## Ge3Si (C2/m), -0.8% biaxial strain in the (100) plane
DFT-PBEsol results
unit-cell parameter a: 7.941 Å
unit-cell edge length b: 7.886 Å
lattice parameter c: 6.823 Å
theoretical density: 4.663 g/cm^3
average nearest-neighbor distance ⟨d_NN⟩: 2.389 Å
shortest bond length from Ge to its first coordination sphere: 2.396 Å

## O₆PtSr₄ (R3̄c, no. 167)
DFT-PBEsol results
unit-cell parameter a: 9.696 Å
lattice parameter c: 11.86 Å
theoretical density: 6.619 g/cm^3
average nearest-neighbor distance ⟨d_NN⟩: 2.239 Å
shortest bond length from Sr to its first coordination sphere: 2.450 Å
longest Sr bond length in the first coordination shell: 2.746 Å
experiment: a = 9.748, c = 11.879 Å (K4CdCl6 type)

## Cu₂LiNaSe₂ (Immm, no. 71), +1% isotropic strain within the (001) plane
DFT-PBEsol results
unit-cell parameter a: 5.535 Å
unit-cell edge length b: 10.22 Å
lattice parameter c: 10.71 Å
theoretical density: 3.454 g/cm^3
average nearest-neighbor distance ⟨d_NN⟩: 2.401 Å
shortest bond length from Cu to its first coordination sphere: 2.242 Å

## In₂S₄Zn (P6₃mc, no. 186), -2% axial strain in the [11̄00] direction
PBE+D3(BJ) results
unit-cell parameter a: 3.833 Å
lattice parameter c: 24.47 Å
theoretical density: 4.454 g/cm^3
average nearest-neighbor distance ⟨d_NN⟩: 2.438 Å
shortest bond length from S to its first coordination sphere: 2.291 Å
longest S bond length in the first coordination shell: 2.718 Å
experiment: unstrained In2S4Zn ((III)a layered polytype, R3m): density 4.42 g/cm³; unstrained In2S4Zn (polytype IIb, P63mc): a = 3.85, c = 24.68 Å (300 K)

## HfO₈TiZr₂ (I4̄2m, no. 121), -0.75% isotropic strain within the (110) plane
DFT-PBE results
unit-cell parameter a: 5.068 Å
lattice parameter c: 10.43 Å
theoretical density: 6.653 g/cm^3
average nearest-neighbor distance ⟨d_NN⟩: 1.989 Å
shortest bond length from O to its first coordination sphere: 1.854 Å
longest O bond length in the first coordination shell: 2.212 Å

## ThRu3Si2 (P6/mmm), +1% biaxial strain in the (11-20) plane
DFT-r2SCAN results
unit-cell parameter a: 5.675 Å
lattice parameter c: 3.596 Å
theoretical density: 9.880 g/cm^3
average nearest-neighbor distance ⟨d_NN⟩: 2.562 Å
shortest bond length from Th to its first coordination sphere: 3.249 Å
longest Th bond length in the first coordination shell: 3.596 Å

## YAH (AlO₃Y), -2.4% axial strain in the [11̄00] direction
DFT-r2SCAN results
unit-cell parameter a: 3.395 Å
lattice parameter c: 11.49 Å
theoretical density: 4.674 g/cm^3
average nearest-neighbor distance ⟨d_NN⟩: 1.923 Å
shortest bond length from Y to its first coordination sphere: 2.233 Å
longest Y bond length in the first coordination shell: 2.248 Å
experiment: unstrained AlO3Y (hexagonal, P63/mmc): a = 3.678, c = 10.52 Å; unstrained AlO3Y (perovskite, Pnma): density 5.35 g/cm³ (from unit-cell volume)

## Fe (I4/mmm, no. 139)
DFT-PBE results
unit-cell parameter a: 2.420 Å
lattice parameter c: 3.695 Å
theoretical density: 8.572 g/cm^3
average nearest-neighbor distance ⟨d_NN⟩: 2.420 Å
experiment: Fe (α bcc, Im-3m): density 7.9 g/cm³

## Pb3ZrTi2O9 (Pm), -0.5% uniaxial strain along [010]
DFT-PBEsol results
unit-cell parameter a: 5.814 Å
unit-cell edge length b: 3.940 Å
lattice parameter c: 8.948 Å
theoretical density: 7.979 g/cm^3
average nearest-neighbor distance ⟨d_NN⟩: 2.016 Å
shortest bond length from Zr to its first coordination sphere: 1.961 Å

## Sb₂SeTe₂ (Cm, no. 8)
PBE+D3(BJ) results
unit-cell parameter a: 14.99 Å
unit-cell edge length b: 4.147 Å
lattice parameter c: 9.440 Å
theoretical density: 6.560 g/cm^3
average nearest-neighbor distance ⟨d_NN⟩: 2.827 Å
interaxial angle β in the conventional cell: 94.66 °

## HfV4C3 (P63/mmc), -1% uniaxial strain along [0001]
DFT-r2SCAN results
unit-cell parameter a: 2.949 Å
lattice parameter c: 23.62 Å
theoretical density: 7.811 g/cm^3
average nearest-neighbor distance ⟨d_NN⟩: 2.151 Å
shortest bond length from C to its first coordination sphere: 2.000 Å
longest C bond length in the first coordination shell: 2.095 Å

## Li₂MnO₁₀V₃ (Pm, no. 6)
PBE+U results
unit-cell parameter a: 4.808 Å
unit-cell edge length b: 3.593 Å
lattice parameter c: 11.62 Å
interaxial angle β in the conventional cell: 91.00 °

## GaIn₂SSe₂, two-dimensional crystal
DFT-PBEsol results
unit-cell parameter a: 3.847 Å
unit-cell edge length b: 20.02 Å
average nearest-neighbor distance ⟨d_NN⟩: 2.513 Å
separation of the outermost nuclei along the surface normal: 5.253 Å
shortest bond length from In to its first coordination sphere: 2.543 Å
longest In bond length in the first coordination shell: 2.765 Å

## NaTaN2 (R-3m), +1.5% biaxial strain in the (0001) plane
DFT-PBEsol results
unit-cell parameter a: 3.158 Å
lattice parameter c: 16.82 Å
theoretical density: 7.953 g/cm^3
average nearest-neighbor distance ⟨d_NN⟩: 2.215 Å
shortest bond length from Ta to its first coordination sphere: 2.116 Å
longest Ta bond length in the first coordination shell: 2.116 Å
experiment: unstrained NaTaN2 (R-3m): a = 3.13, c = 17.013 Å (293 K, powder X-ray diffraction)

## B₇InN₈ (Amm2, no. 38)
rev-vdW-DF2 results
unit-cell parameter a: 2.595 Å
unit-cell edge length b: 13.15 Å
lattice parameter c: 9.367 Å
theoretical density: 3.143 g/cm^3
average nearest-neighbor distance ⟨d_NN⟩: 1.481 Å
shortest bond length from N to its first coordination sphere: 1.350 Å

## ilmenite-type MgO₃Sn (R3̄, no. 148), at a pressure of 2.5 GPa
DFT-r2SCAN results
unit-cell parameter a: 5.245 Å
lattice parameter c: 13.99 Å
theoretical density: 5.709 g/cm^3
average nearest-neighbor distance ⟨d_NN⟩: 2.032 Å
experiment: MgO3Sn (ilmenite, R-3) at ambient pressure: a = 5.25, c = 14.09 Å (X-ray diffraction)

## Ag3Cu3In2 (Pmm2), -2% uniaxial strain along [100]
DFT-PBEsol results
unit-cell parameter a: 2.854 Å
unit-cell edge length b: 8.542 Å
lattice parameter c: 5.406 Å
theoretical density: 9.373 g/cm^3
average nearest-neighbor distance ⟨d_NN⟩: 2.647 Å
shortest bond length from Ag to its first coordination sphere: 2.605 Å

## polar orthorhombic O₂Zr, -1.2% isotropic strain within the (100) plane
DFT-PBE results
unit-cell parameter a: 5.368 Å
unit-cell edge length b: 5.037 Å
lattice parameter c: 5.067 Å
theoretical density: 5.974 g/cm^3
average nearest-neighbor distance ⟨d_NN⟩: 2.065 Å
shortest bond length from Zr to its first coordination sphere: 2.034 Å
experiment: O2Zr (Pca21): a = 5.26, b = 5.068, c = 5.077 Å (diffraction, on the paper's own axes); unstrained O2Zr (baddeleyite, P21/c): density 5.69 g/cm³

## NbO₄Y (P2/c, no. 13), -2% isotropic strain within the (010) plane
DFT-PBEsol results
unit-cell parameter a: 4.988 Å
unit-cell edge length b: 5.499 Å
lattice parameter c: 5.175 Å
theoretical density: 5.784 g/cm^3
average nearest-neighbor distance ⟨d_NN⟩: 1.953 Å
shortest bond length from Y to its first coordination sphere: 2.248 Å
experiment: unstrained NbO4Y (C2/c): density 5.52 g/cm³

## La2GeI2 (R-3m)
r2SCAN+D3(BJ) results
unit-cell parameter a: 4.471 Å
lattice parameter c: 32.54 Å
theoretical density: 5.343 g/cm^3
average nearest-neighbor distance ⟨d_NN⟩: 3.167 Å
experiment: a = 4.465, c = 32.591 Å (3-layer polytype, diffraction)

## As₄Cd₃Li₄Zn (P4̄3m, no. 215), at a pressure of 2 GPa
DFT-PBE results
unit-cell parameter a: 6.169 Å
theoretical density: 5.163 g/cm^3
average nearest-neighbor distance ⟨d_NN⟩: 2.638 Å
shortest bond length from Zn to its first coordination sphere: 2.568 Å
longest Zn bond length in the first coordination shell: 2.568 Å
volume change: -3.756 %

## Al₁₂CuRu (Amm2, no. 38), at a pressure of 5 GPa
DFT-PBEsol results
unit-cell parameter a: 8.662 Å
unit-cell edge length b: 7.421 Å
lattice parameter c: 6.503 Å
theoretical density: 3.880 g/cm^3
average nearest-neighbor distance ⟨d_NN⟩: 2.521 Å
shortest bond length from Ru to its first coordination sphere: 2.474 Å

## CaGa₂O₆Pb (R3̄, no. 148), at a pressure of 3 GPa
DFT-r2SCAN results
unit-cell parameter a: 5.284 Å
lattice parameter c: 16.45 Å
theoretical density: 6.045 g/cm^3
average nearest-neighbor distance ⟨d_NN⟩: 2.001 Å

## Mo₂NbW₂ (Cm, no. 8), +1.2% isotropic strain within the (001) plane
DFT-r2SCAN results
unit-cell parameter a: 13.28 Å
unit-cell edge length b: 4.562 Å
lattice parameter c: 2.730 Å
theoretical density: 13.23 g/cm^3
average nearest-neighbor distance ⟨d_NN⟩: 2.730 Å
shortest bond length from Nb to its first coordination sphere: 2.730 Å

## C₄MoTa₂V (C2/m, no. 12)
DFT-r2SCAN results
unit-cell parameter a: 10.18 Å
unit-cell edge length b: 3.102 Å
lattice parameter c: 5.387 Å
theoretical density: 11.05 g/cm^3
average nearest-neighbor distance ⟨d_NN⟩: 2.163 Å
interaxial angle β in the conventional cell: 100.2 °

## BaO₆PbZr₂ (Pmm2, no. 25), -3% isotropic strain within the (001) plane
DFT (LDA) results
unit-cell parameter a: 4.005 Å
unit-cell edge length b: 8.003 Å
lattice parameter c: 4.305 Å
theoretical density: 7.496 g/cm^3
average nearest-neighbor distance ⟨d_NN⟩: 2.125 Å
shortest bond length from O to its first coordination sphere: 1.980 Å

## KLaMg₂O₄ (P4/mmm, no. 123), -3% isotropic strain within the (001) plane
DFT-PBEsol results
unit-cell parameter a: 3.914 Å
lattice parameter c: 7.211 Å
theoretical density: 4.367 g/cm^3
average nearest-neighbor distance ⟨d_NN⟩: 2.141 Å
shortest bond length from Mg to its first coordination sphere: 1.966 Å
longest Mg bond length in the first coordination shell: 1.966 Å

## CaCo₂F₈K₂ (R3̄m, no. 166)
PBE+U results
unit-cell parameter a: 6.153 Å
lattice parameter c: 20.45 Å

## AuAgPb3 (C2), -3% uniaxial strain along [001]
DFT-r2SCAN results
unit-cell parameter a: 11.70 Å
unit-cell edge length b: 6.770 Å
lattice parameter c: 6.756 Å
theoretical density: 11.64 g/cm^3
average nearest-neighbor distance ⟨d_NN⟩: 2.916 Å
shortest bond length from Pb to its first coordination sphere: 2.887 Å

## CaO₉V₄ (P4/n, no. 85)
PBE+U results
unit-cell parameter a: 8.427 Å
lattice parameter c: 5.191 Å
experiment: a = 8.333, c = 5.008 Å (diffraction)

## VNbO2F3 (P-1)
PBE+U results
unit-cell parameter a: 5.024 Å
unit-cell edge length b: 5.663 Å
lattice parameter c: 6.922 Å

## Hf3ZrS8 (I-42m)
DFT-PBEsol results
unit-cell parameter a: 6.135 Å
lattice parameter c: 12.66 Å
theoretical density: 6.157 g/cm^3
average nearest-neighbor distance ⟨d_NN⟩: 2.490 Å